Simulation summary

When tetragonal Al2AsN (space group P4/mmm) is calculated with LDA, the density of electronic states g(E) within roughly 0.2 eV on either side of the Fermi level is 0.172 states/eV per atom and the average Fermi velocity is 3.767 10⁵ m/s.
When monoclinic AlB3N4 (space group C2/m) (+1% (001) biaxial strain, out-of-plane dimension fixed) is calculated with r2SCAN+rVV10, the harmonic average of the effective mass of holes over crystal directions is 1.302 mₑ, the strain energy per atom is 3.699 meV atom⁻¹ and the mean biaxial stress (tension positive) is 6.516 GPa.
We ran PBE on tetragonal Ga2AlSbAs2 (space group I-4m2) and found that its E_form is -0.30 eV/atom.
We ran PBEsol on trigonal Ga2NP (space group P3m1) (-1.5% equibiaxial strain in (0001)) and found that its length of lattice vector a is 3.461 Å, its c is 17.49 Å, its density ρ is 5.064 g/cc, its avg. NN distance rNN is 2.080 Å, its d_min(P–first shell) is 2.234 Å and its maximum first-shell bond length around phosphorus is 2.364 Å.
We ran PBEsol on an atomically thin sheet of SnSe2 and found that its average in-plane Young's modulus of the sheet is 61.02 N/m.
We ran PBEsol on orthorhombic MoFeB2 (space group Pmc21) (-2% equibiaxial strain in (100)) and found that its net magnetic moment μ is 0.37 μ_B/atom.
We ran r2SCAN on ZrWMo2N4 (space group P2/m) (+3% uniaxial strain along [010], other dimensions held) and found that its calculated band gap Eg is 0.00 eV.
When monoclinic ordered Si2.5Ge0.5N4 (space group Pm) is calculated with PBE, the harmonic average of the effective mass of holes over crystal directions is 1.107 mₑ.
We ran PBE on an atomically thin sheet of InSe (both in-plane lattice constants changed by +1%) and found that its calculated minimum direct band gap is 1.302 eV.
When rhombohedral ordered Ga4P2.5Sb0.5Bi (space group R3m) is calculated with PBEsol, the density of electronic states g(E) within roughly 0.4 eV on either side of the Fermi level is 0.122 states/eV per atom.
When monoclinic ordered Ga0.5Al0.5Sb (space group Cm) is calculated with vdW-DF-cx, the electron effective mass m* is 0.05 mₑ.
When simple cubic Sn (at 1 GPa) is calculated with r2SCAN, the atomic volume is 28.0 A^3/atom. Experimentally, Sn (I41/amd) at ambient pressure has a volume of 27.05 Å³/atom (diffraction).